Simulation summary

| Compound | Space group | Method | Volume [Å³ per atom] | observed |
|---|---|---|---|---|
| Ag1 F6 Ga1 Tl2 | #225 | r²SCAN | 15.9 | - |
| As1 S1 | #19 | r²SCAN+rVV10 | 27.7 | As1 S1 (P21/c): volume 24.96 Å³/atom (293 K, diffraction) |